{"compound": "orthorhombic germanium monosulfide", "method": "GW (G0W0@PBE)", "computed lowest direct bandgap [eV]": 1.749, "experiment": "smallest direct gap = 1.6 eV (single crystal, room-temperature absorption)"}
{"compound": "RuIr", "space_group": "P-3m1", "method": "PBEsol", "a-axis length [Å]": 2.710, "unit cell dimension c [Å]": 8.627, "volumetric mass density [g/cm3]": 17.75, "mean distance to the closest neighbouring atom [Å]": 2.628}
{"compound": "Ag2SeTe", "space_group": "R-3m", "method": "PBEsol", "formation energy from the elements [eV atom⁻¹]": -0.02}
{"compound": "Sc2F3Br3", "space_group": "R3", "method": "r2SCAN+D3(BJ)", "m_e* [m_0]": 3.01}
{"compound": "NaLiHgTe2", "space_group": "P-4m2", "method": "PBEsol", "m_e* [m_0]": 0.06}
{"compound": "monoclinic LiYO2", "space_group": "P21/c", "method": "PET-OMAD-S (machine-learned potential)", "average volume per atom [Å³/atom]": 12.7, "experiment": "volume = 12.87 Å³/atom (diffraction)"}
{"compound": "zinc-blende ZnS", "space_group": "F-43m", "method": "PBEsol", "formation energy from the elements [eV atom⁻¹]": -0.83, "experiment": "formation enthalpy = -206 kJ/mol (sphalerite, 298 K)"}
{"compound": "In2TeS", "space_group": "Ima2", "system": "+1.2% isotropic strain within the (001) plane", "method": "PBEsol", "first-shell Te bond distance (max.) [Å]": 2.824, "lattice strain Δd/d_0 of the (001) planes [%]": -0.810}